Computed values

r2SCAN gives Ba2Fe4S3Se3 (Amm2) (+4.5% shear strain between [010] and [001]) (remark: doubtful) a N(E) within ~0.4 eV of EF of 0.536 states/eV per atom.

PET-MAD-S 1.6 (machine-learned potential) gives Cd₃SeTe₂ (P3m1) a lowest Γ-point phonon frequency excluding acoustic modes (imaginary reported as negative) of 23.13 1/cm.

PBEsol gives ordered Mg₀.₆Cd₀.₄O (I4/mmm) an effective mass of electrons of 0.23 m_0.

WC predicts that RhAl₃ (Pm-3m) (remark: doubtful) has an average band velocity magnitude at EF of 5.892 10⁵ m/s.

LAK predicts that In₃Al₃PSb₅ (P3m1) has a calculated min. direct gap of 0.169 eV.

GFN1-xTB (tight binding) gives anatase (titanium dioxide) (biaxially strained by +0.5% in the (110) plane) an E_strain of 0.355 meV atom⁻¹ and a mean in-plane stress (negative in compression) of 1.100 GPa.

r2SCAN+rVV10 gives cinnabar-type mercuric oxide (P3₁21) a V/N of 16.1 Å³/atom. As measured, HgO (Imm2) has a volume of 16.13 Å³/atom (diffraction).

PBEsol gives Hf2Si3Ge5 (I-4m2) a calculated density of 5.633 g cm⁻³, an average nearest-neighbor distance of 2.448 Å, an a of 3.956 Å, a lattice parameter c of 30.30 Å and a mean distance between the hafnium site and the 4 closest atoms of 2.625 Å.